First-principles data

r2SCAN meta-GGA gives SrCaZn2Cl8 [#82] an atomic volume of 24 Å^3/atom.
vdW-DF3-opt1 gives nitrogen (N) [#71] (at a pressure of 4.5 GPa) an atomic volume of 14 Å^3/atom.
PET-OMat-S (machine-learned potential) predicts that Mg2SiGeP3Bi [#1] has an atomic volume of 24 Å^3/atom.
HSE06 hybrid DFT predicts that Ba2ZnSeO6 [#225] has an atomic volume of 13 Å^3/atom.
LAK predicts that CaCuTeF [#129] has an atomic volume of 19 Å^3/atom.
Stillinger-Weber (force field) predicts that CdZn3Se2Te2 [#160] has an atomic volume of 27 Å^3/atom.
r2SCAN meta-GGA predicts that Ca2PdSn3 [#8] has an atomic volume of 25 Å^3/atom.
HSE06 hybrid DFT predicts that Al3BPAsSb2 [#38] has an atomic volume of 23 Å^3/atom.
PET-OMAD-S (machine-learned potential) predicts that Cu3BiS4 [#121] has an atomic volume of 20 Å^3/atom.
PET-OMAD-S (machine-learned potential) gives ditantalum silicide (Ta2Si) [#140] (under biaxial strain of +1.2% in the (110) plane) an atomic volume of 16 Å^3/atom.
PET-OMat-S (machine-learned potential) gives LaNiCuSi [P63mc] an atomic volume of 18 Å^3/atom.
PET-OMat-S (machine-learned potential) predicts that BaSn3Pd [#107] has an atomic volume of 28 Å^3/atom.
HSE06 hybrid DFT predicts that rock-salt indium phosphide (under biaxial strain of -1% in the (110) plane) has an atomic volume of 20 Å^3/atom. Experiment gives unstrained InP (F-43m) a volume of 25.41 Å³/atom (diffraction).
AM05 predicts that Hg2SnSiAs4 [#121] has an atomic volume of 26 Å^3/atom.
HSE06 hybrid DFT predicts that NbIrPb [#216] has an atomic volume of 20 Å^3/atom.
PET-OMAD-S (machine-learned potential) predicts that MgSc2HfN4 [#10] has an atomic volume of 11 Å^3/atom.
OFR2 predicts that AuGaSTe [#9] has an atomic volume of 25 Å^3/atom.
PET-OMat-S (machine-learned potential) gives Ba4SiGeS4Se4 [#6] an atomic volume of 30 Å^3/atom.
rVV10 gives Y2ZnNi3 [R-3m] an atomic volume of 17 Å^3/atom.
r2SCAN meta-GGA predicts that BaRu2BP [#107] has an atomic volume of 19 Å^3/atom.
r2SCAN meta-GGA gives CdZrZn2 [#123] an atomic volume of 18 Å^3/atom.
rSCAN gives SnGe [#216] (under biaxial strain of -2.25% in the (110) plane) an atomic volume of 28 Å^3/atom.
r2SCAN meta-GGA predicts that Sn3Ge2SiN8 [#160] (at a pressure of 1.5 GPa) has an atomic volume of 11 Å^3/atom.
PET-MAD-S 1.6 (machine-learned potential) gives NiSn [P63/mmc] (-1.5% uniaxial strain along [0001]) an atomic volume of 17 Å^3/atom. In experiments on unstrained NiSn (P63/mmc), the volume is 18.18 Å³/atom (diffraction).
SevenNet-l3i5 (machine-learned potential) predicts that tantalum tetraboride (TaB4) [#194] has an atomic volume of 9 Å^3/atom.
PET-MAD-S 1.6 (machine-learned potential) predicts that Ca3BPO3 [#194] has an atomic volume of 16 Å^3/atom.
r²SCAN+SOC gives Pt2B [#194] (under biaxial strain of +2.25% in the (0001) plane) an atomic volume of 13 Å^3/atom.
r²SCAN+SOC gives LaZrAg2Sb2 [P-3m1] an atomic volume of 24 Å^3/atom.
r²SCAN+rVV10 gives nickel digermanide (NiGe2) [#140] an atomic volume of 14 Å^3/atom.
r2SCAN meta-GGA predicts that Mo2CuAl9 [#149] has an atomic volume of 15 Å^3/atom.
GGA-PBEsol gives Sc3Co2Ga [P4/mmm] (-1.2% uniaxial strain along [001]) an atomic volume of 16 Å^3/atom.
GGA-PBEsol predicts that BaGd2O3 [#12] has an atomic volume of 16 Å^3/atom.